Simulation summary

We ran HSE06 hybrid DFT on a neutral Ga-on-Al antisite (next to 1 As and 3 Sb) in Ga2Al2AsSb3 [P1] (32-atom cell) and found that its theoretical widest gap near the Fermi level is 1.002 eV and its theoretical gap between filled and empty levels is 1.002 eV. We ran HSE06 hybrid DFT on VNbO4 [C2/c, No. 15] and found that its theoretical widest gap near the Fermi level is 2.113 eV, its theoretical gap between filled and empty levels is 2.113 eV and its largest spin moment on one atom is 1.621 μB. We ran HSE06 hybrid DFT on a neutral missing yttrium atom (v_Y) (site 3 of 4) in Y6ScGaN8 [P2/m, No. 10] (supercell of 32 atoms) (remark: doubtful: the moment doesn't fit the electron count, so bands are partly filled on this k-mesh) and found that its theoretical widest gap near the Fermi level is 1.049 eV, its theoretical gap between filled and empty levels is 0.000 eV, its net spin moment of the cell is 2.003 μB and its largest spin moment on one atom is 0.382 μB. We ran B3LYP on alpha-lithium oxide and found that its theoretical widest gap near the Fermi level is 7.206 eV and its theoretical gap between filled and empty levels is 7.206 eV. In the lab, Li2O (Fm-3m) shows a band gap of 8.0 eV. When Sr2Ta2O7 [Cmcm] is calculated with MS1, the theoretical widest gap near the Fermi level is 3.294 eV and the theoretical gap between filled and empty levels is 3.294 eV. Experimentally, Sr2Ta2O7 (Cmcm) has a band gap of 4.6 eV (powder). We ran HSE06+D3(BJ) on Cd substituting for Nb (site 1 of 2) in NbS3-I [P-1] (1 in 8) and found that its theoretical widest gap near the Fermi level is 0.589 eV and its theoretical gap between filled and empty levels is 0.000 eV. In the lab, undoped NbS3 (P-1) shows a band gap of 1.0 eV (photoconduction edge). We ran DFT-LDA on substitutional bromine on the oxygen site (Br_O) in Ba2SrSeO6 [Fm-3m, No. 225] (1-in-24 replacement) and found that its theoretical widest gap near the Fermi level is 1.146 eV and its theoretical gap between filled and empty levels is 0.034 eV. We ran HSE06 hybrid DFT on PbZr3O7 [P21/m] and found that its theoretical widest gap near the Fermi level is 4.248 eV and its theoretical gap between filled and empty levels is 4.248 eV. When Te substituting for Br (site 1 of 2) in KTlPb2Br6 [R3] (1 in 18) is calculated with HSE12s, the theoretical widest gap near the Fermi level is 1.825 eV, the theoretical gap between filled and empty levels is 0.919 eV, the net spin moment of the cell is 1 μB and the largest spin moment on one atom is 0.542 μB. We ran HSE06+D3(BJ) on substitutional lutetium on the zirconium site (Lu_Zr) in zirconium trisulfide [P21/m, No. 11] (1-in-8 replacement) and found that its theoretical widest gap near the Fermi level is 1.541 eV, its theoretical gap between filled and empty levels is 0.194 eV, its net spin moment of the cell is 0.999 μB and its largest spin moment on one atom is 0.121 μB. Measurements on undoped ZrS3 (P21/m) find a band gap of 1.91 eV. We ran DFT-LDA on Br substituting for O in rock-salt CaO [Fm-3m] (1 in 16) and found that its theoretical widest gap near the Fermi level is 3.331 eV and its theoretical gap between filled and empty levels is 0.000 eV. When undoped CaO (Fm-3m) is measured, the band gap is 7.0 eV. When substitutional zirconium on the mercury site (Zr_Hg) in β-mercury sulfide [F-43m, No. 216] (12.5% Zr substitution) is calculated with CAM-B3LYP (remark: doubtful), the theoretical widest gap near the Fermi level is 1.530 eV and the theoretical gap between filled and empty levels is 1.530 eV. In experiments on HgS (F-43m), the optical gap is 0.54 eV (film, absorption edge from transmission and reflection). When neutral hydrogen in an interstitial position (H_i) in cesium nickel bromide [P63/mmc, No. 194] (supercell of 30 atoms) is calculated with HSE06 hybrid DFT (remark: doubtful), the theoretical widest gap near the Fermi level is 3.155 eV, the theoretical gap between filled and empty levels is 3.155 eV, the net spin moment of the cell is 9 μB and the largest spin moment on one atom is 1.615 μB. We ran r2SCAN+rVV10 on Na3TeH [Pm-3m, No. 221] and found that its theoretical widest gap near the Fermi level is 3.373 eV and its theoretical gap between filled and empty levels is 3.373 eV. When Sb substituting for Ca in CaLu2O4 [Cmcm] (1 in 4) is calculated with PBE0-1/3 (remark: doubtful), the theoretical widest gap near the Fermi level is 3.025 eV. We ran HSE06 hybrid DFT on a neutral Cd vacancy in CsCdBr3 [P63/mmc] (30-atom cell) and found that its theoretical widest gap near the Fermi level is 3.901 eV, its theoretical gap between filled and empty levels is 0.091 eV, its net spin moment of the cell is 2 μB and its largest spin moment on one atom is 0.178 μB. In the lab, undoped CsCdBr3 (P63/mmc) shows an optical gap of 4.1 eV (experimental value quoted from earlier work). We ran DFT-LDA on substitutional tantalum on the niobium site (Ta_Nb) (6-fold site) in Dion–Jacobson phase CsSr2Nb3O10 (1-in-6 replacement) and found that its theoretical widest gap near the Fermi level is 1.685 eV and its theoretical gap between filled and empty levels is 1.685 eV. We ran mBEEF on S substituting for O (next to 3 Cr and 2 Mg) in MgCr2O4 [Cmcm] (1 in 24) (remark: not the ground state) and found that its theoretical widest gap near the Fermi level is 1.774 eV and its theoretical gap between filled and empty levels is 1.774 eV. In the lab, MgCr2O4 (Fd-3m) shows a band gap of 3.47 eV (nanostructure, UV-vis absorbance). When substitutional selenium on the sulfur site (Se_S) (next to 3 Cd and 3 Pb) in Pb2CdS3 [P-3m1, No. 164] (1-in-27 replacement) is calculated with DD-r2SCANH, the theoretical widest gap near the Fermi level is 1.431 eV and the theoretical gap between filled and empty levels is 1.431 eV. When substitutional silver on the niobium site (Ag_Nb) in wolframite indium niobate (1-in-4 replacement) is calculated with HSE06 hybrid DFT, the theoretical widest gap near the Fermi level is 2.440 eV and the theoretical gap between filled and empty levels is 2.024 eV. When scheelite-type SrMoO4 [I41/a] is calculated with DFT (PBEsol), the theoretical widest gap near the Fermi level is 3.716 eV and the theoretical gap between filled and empty levels is 3.716 eV. When zircon (ZrSiO4) is calculated with DD-RSH-CAM, the theoretical widest gap near the Fermi level is 8.182 eV and the theoretical gap between filled and empty levels is 8.182 eV. Experiment gives it a band gap of 6.5 eV (body-centred tetragonal, approximate). We ran DD-r2SCANH on Na2AgPO4 [I-42m] and found that its theoretical widest gap near the Fermi level is 5.189 eV and its theoretical gap between filled and empty levels is 5.189 eV. We ran HSE06 hybrid DFT on substitutional erbium on the titanium site (Er_Ti) in tetragonal PTO (1-in-8 replacement) (remark: doubtful) and found that its theoretical widest gap near the Fermi level is 3.017 eV, its net spin moment of the cell is 3.5 μB and its largest spin moment on one atom is 2.956 μB. When Sn substituting for In in Ti2Pd2InSb [Fdd2] (1 in 4) is calculated with HSE06 hybrid DFT (remark: doubtful: the k-mesh, or the interpolation on it, may be too coarse), the theoretical widest gap near the Fermi level is 0.653 eV. When a neutral Na-on-Sc antisite defect in Cs2NaScH6 [#225] (simulation box of 40 atoms) is calculated with DFT-LDA, the theoretical widest gap near the Fermi level is 2.102 eV and the theoretical gap between filled and empty levels is 0.160 eV. When a neutral tin-on-zinc antisite (Sn_Zn) in CdZn3Sn2O8 [R-3m, No. 166] (supercell of 28 atoms) is calculated with r2SCAN meta-GGA, the theoretical widest gap near the Fermi level is 0.327 eV and the theoretical gap between filled and empty levels is 0.000 eV. We ran PBE0 on strontium stannate [Imma, No. 74] and found that its theoretical widest gap near the Fermi level is 4.272 eV and its theoretical gap between filled and empty levels is 4.272 eV. Measurements on SrSnO3 (Pnma) find an optical gap of 3.88 eV (298 K, direct allowed, undoped sample, UV-visible absorption). When substitutional nickel on the silver site (Ni_Ag) in 2H-silver aluminate (1-in-8 replacement) is calculated with HSE06 hybrid DFT, the theoretical widest gap near the Fermi level is 1.489 eV, the theoretical gap between filled and empty levels is 1.489 eV, the net spin moment of the cell is 1 μB and the largest spin moment on one atom is 0.771 μB. In experiments on undoped AgAlO2 (Pna21), the band gap is 2.95 eV (powder). When a neutral missing copper atom (v_Cu) in a sheet of copper(III) fluoride (supercell of 32 atoms) is calculated with r2SCAN+D3(BJ)-ATM, the theoretical widest gap near the Fermi level is 1.074 eV and the theoretical gap between filled and empty levels is 1.074 eV. We ran Hartree-Fock on a neutral selenium-on-platinum antisite (Se_Pt) (site 3 of 3) in SnPt3Se8 [P2/m, No. 10] (supercell of 24 atoms) and found that its theoretical widest gap near the Fermi level is 5.320 eV and its theoretical gap between filled and empty levels is 5.320 eV. We ran DFT-LDA on substitutional selenium on the oxygen site (Se_O) (2-fold site) in calcium pyroantimonate [Imma, No. 74] (1-in-28 replacement) and found that its theoretical widest gap near the Fermi level is 1.150 eV and its theoretical gap between filled and empty levels is 1.150 eV. In experiments on undoped Ca2Sb2O7 (orthorhombic, Imma), the band gap is 4.5 eV (powder, UV-vis diffuse reflectance).